First-principles data

LaTiAs (No. 129) / optB88-vdW / theoretical electronic band gap: 0.00 eV
WMo3S6Te2 (P3m1), +1.2% biaxial strain in the (0001) plane / rVV10 / theoretical electronic band gap: 0.25 eV
antifluorite Li2O, +2.4% biaxial strain in the (110) plane / r²SCAN-L (remark: doubtful: the result may have an error that comes from the set-up or the analysis) / theoretical electronic band gap: 5.24 eV [experiment: unstrained Li2O (Fm-3m): optical gap = 6.6 eV (optical absorption)]
Li2Sr2PAs (P-6m2), on the lattice of Li2Ba2PAs / CAM-B3LYP / theoretical electronic band gap: 3.97 eV
In3Ga4P7 (No. 160) / HISS / theoretical electronic band gap: 2.02 eV
AgHg2GaSe4 (No. 121) / HSE / theoretical electronic band gap: 0.56 eV
LaAuO2 (No. 166), +0.5% biaxial strain in the (0001) plane / DD-r²SCANH / theoretical electronic band gap: 4.42 eV
SrTiF5 (No. 15), at 6 GPa / evGW0@r²SCAN / theoretical electronic band gap: 4.67 eV
B20 RuGe (P213), +1% uniaxial strain along [110], other dimensions held / B3PW91 (remark: doubtful) / theoretical electronic band gap: 0.98 eV [experiment: unstrained RuGe (B20 cubic, P213): band gap = 0.15 eV (ceramic, electrical resistivity)]
NaAg3HfS4 (No. 215) / DD-RSH-CAM / theoretical electronic band gap: 3.26 eV
MgZn2O3 (No. 156) / HSE / theoretical electronic band gap: 2.98 eV [experiment: MgZn2O3 (alloy, P63mc): band gap = 3.99 eV (film, optical transmission)]
Zr3SSeTe4 (P3m1), +2% biaxial strain in the (0001) plane, other dimensions held / HSE03+SOC / theoretical electronic band gap: 0.00 eV